First-principles data

crystal  symmetry  lab value  theory  remark  result
C-type yttrium(III) oxide  -  shear modulus = 66.3 GPa (cubic), Young's modulus = 173 GPa, C11 = 233 GPa (cubic, single crystal, 298 K), C12 = 101 GPa (cubic, single crystal, 298 K), C44 = 74.6 GPa (single crystal, 295 K, Brillouin spectroscopy), Poisson's ratio = 0.299 (polycrystal, 293 K)  MACE-MPA-0 (machine-learned potential)  -  Voigt–Reuss–Hill shear modulus 62.65 GPa; Hill Young's modulus E<sub>H</sub> 163.0 GPa; C11 210.0 GPa; C12 100.0 GPa; C44 68.34 GPa; Poisson's ratio from the Hill-averaged bulk and shear moduli 0.301
pyrite-type stannic oxide  Pa-3  SnO2 (P42/mnm): Young's modulus = 263 GPa (298 K), Poisson's ratio = 0.29 (298 K); SnO2 (cassiterite (rutile structure), P42/mnm): shear modulus = 101.8 GPa (298 K, isotropic average)  PET-OMAD-S (machine-learned potential)  -  Voigt–Reuss–Hill shear modulus 101.2 GPa; Hill Young's modulus E<sub>H</sub> 260.4 GPa; C11 324.7 GPa; C12 141.9 GPa; C44 108.3 GPa; Poisson's ratio from the Hill-averaged bulk and shear moduli 0.286
tetragonal Be<sub>2</sub>Li<sub>2</sub>CTe  P4mm  -  PET-OMat-S (machine-learned potential)  doubtful: it relaxed to a cell whose proportions differ from the given one's by over 8%  Voigt–Reuss–Hill shear modulus 26.09 GPa; Hill Young's modulus E<sub>H</sub> 69.88 GPa; C11 154.8 GPa; C12 34.37 GPa; C13 35.28 GPa; C33 132.8 GPa
orthorhombic Ag<sub>3</sub>Li<sub>2</sub>Eu  Cmmm  -  SevenNet-0 (machine-learned potential)  -  Voigt–Reuss–Hill shear modulus 16.44 GPa; Hill Young's modulus E<sub>H</sub> 43.80 GPa; Poisson's ratio from the Hill-averaged bulk and shear moduli 0.332; polycrystalline longitudinal elastic wave velocity v<sub>l</sub> 3.192 km/s; polycrystalline shear wave velocity 1.600 km/s; elastic Debye temperature θ<sub>D</sub> 193.4 K
indium(III) nitride  -  C12 = 104 GPa (298 K); InN (P63mc): C11 = 225 GPa (film, grazing-incidence inelastic x-ray scattering), C13 = 108 GPa (film, grazing-incidence inelastic x-ray scattering), C33 = 265 GPa (film, grazing-incidence inelastic x-ray scattering)  rSCAN  -  Voigt–Reuss–Hill shear modulus 60.09 GPa; Hill Young's modulus E<sub>H</sub> 158.1 GPa; C11 231.4 GPa; C12 114.9 GPa; C13 90.05 GPa; C33 236.0 GPa
Bi2Te3  R-3m  shear modulus = 18 GPa (polycrystal, 300 K, resonant ultrasound), Young's modulus = 47 GPa (polycrystal, 300 K, resonant ultrasound), C11 = 68.5 GPa (280 K, ultrasound), C12 = 21.77 GPa (single crystal, 300 K), C13 = 27.04 GPa (single crystal, 300 K)  PBE+D3(BJ)  -  Voigt–Reuss–Hill shear modulus 23.50 GPa; Hill Young's modulus E<sub>H</sub> 58.54 GPa; C11 75.14 GPa; C12 18.23 GPa; C13 27.66 GPa
full-Heusler AlTaFe2  Fm-3m  -  DFT (r2SCAN)  -  Voigt–Reuss–Hill shear modulus 161.2 GPa; Hill Young's modulus E<sub>H</sub> 395.1 GPa; C11 452.1 GPa; C12 133.7 GPa; C44 162.6 GPa
orthorhombic W<sub>2</sub>GeSiO<sub>8</sub>  Cmm2  -  MACE-MPA-0 (machine-learned potential)  -  Voigt–Reuss–Hill shear modulus 104.9 GPa; Hill Young's modulus E<sub>H</sub> 268.4 GPa; Poisson's ratio from the Hill-averaged bulk and shear moduli 0.280; polycrystalline longitudinal elastic wave velocity v<sub>l</sub> 6.621 km/s; polycrystalline shear wave velocity 3.660 km/s; elastic Debye temperature θ<sub>D</sub> 553.7 K
cubic Ti<sub>2</sub>SnSrO<sub>6</sub>  Fm-3m  -  SevenNet-0 (machine-learned potential)  -  Voigt–Reuss–Hill shear modulus 88.82 GPa; Hill Young's modulus E<sub>H</sub> 226.4 GPa; C11 286.6 GPa; C12 108.1 GPa; C44 88.54 GPa; Poisson's ratio from the Hill-averaged bulk and shear moduli 0.275
InAsO4  P3121  -  SevenNet-0+D3(BJ) (machine-learned potential)  -  Voigt–Reuss–Hill shear modulus 8.19 GPa; Hill Young's modulus E<sub>H</sub> 21.90 GPa; C11 28.67 GPa; C12 16.05 GPa; C13 14.08 GPa; C33 65.46 GPa
orthorhombic WTi<sub>3</sub>Si<sub>8</sub>  Amm2  -  PET-OMat-S (machine-learned potential)  -  Voigt–Reuss–Hill shear modulus 82.68 GPa; Hill Young's modulus E<sub>H</sub> 207.1 GPa; Poisson's ratio from the Hill-averaged bulk and shear moduli 0.253; polycrystalline longitudinal elastic wave velocity v<sub>l</sub> 6.840 km/s; polycrystalline shear wave velocity 3.936 km/s; elastic Debye temperature θ<sub>D</sub> 535.9 K
orthorhombic Pb<sub>4</sub>C<sub>3</sub>Ge  Amm2  -  PET-MAD-S 1.6 (machine-learned potential)  -  Voigt–Reuss–Hill shear modulus 30.48 GPa; Hill Young's modulus E<sub>H</sub> 78.75 GPa
monoclinic GeSSe  C2/m  -  PBE+D3(BJ)  -  Voigt–Reuss–Hill shear modulus 21.37 GPa; Hill Young's modulus E<sub>H</sub> 54.11 GPa; Poisson's ratio from the Hill-averaged bulk and shear moduli 0.266
L12 Ag<sub>3</sub>Mg  -  -  DFT (PBEsol)  -  Voigt–Reuss–Hill shear modulus 34.60 GPa; Hill Young's modulus E<sub>H</sub> 92.80 GPa; C11 121.7 GPa; C12 84.98 GPa; C44 52.85 GPa
CrO$_6$RbV  No. 74  -  PET-OMat-S (machine-learned potential)  -  Voigt–Reuss–Hill shear modulus 82.87 GPa; Hill Young's modulus E<sub>H</sub> 201.0 GPa; Poisson's ratio from the Hill-averaged bulk and shear moduli 0.213; polycrystalline longitudinal elastic wave velocity v<sub>l</sub> 7.644 km/s; polycrystalline shear wave velocity 4.617 km/s; elastic Debye temperature θ<sub>D</sub> 638.2 K
beta-Sn3N4  P63/m  Sn3N4 (γ, spinel, Fd-3m): shear modulus = 64 GPa (nanoindentation)  PET-OMat-S+D3(BJ) (machine-learned potential)  -  Voigt–Reuss–Hill shear modulus 22.07 GPa; Hill Young's modulus E<sub>H</sub> 62.16 GPa; C11 148.2 GPa; C12 103.5 GPa; C13 68.50 GPa; C33 243.8 GPa